Calculated properties

## Pd3Ag (space group I4/mmm)
PBEsol results
elastic stiffness coefficient c$_{13}$: 156.3 GPa
elastic stiffness coefficient c$_{33}$: 219.5 GPa
elastic stiffness coefficient c$_{44}$: 79.82 GPa
Poisson's ratio (Voigt–Reuss–Hill average): 0.371

## L12 PdCu3 (space group Pm-3m), -3% biaxial strain in the (001) plane
PBEsol results
atomic volume: 11.9 Å^3/atom
measured: unstrained PdCu3 (Pm-3m): volume 12.56 Å³/atom (diffraction)

## Ta2Si3C2Ge3 (space group R3m)
PET-OMat-S (machine-learned potential) results
atomic volume: 16.2 Å^3/atom

## orthorhombic PtRuO$_4$ (space group Cmmm, orthorhombic), +0.5% uniaxial deformation along [010]
PBEsol results
maximum first-shell Pt–neighbour separation r$_{max}$: 2.004 Å
average Poisson strain: -0.100 %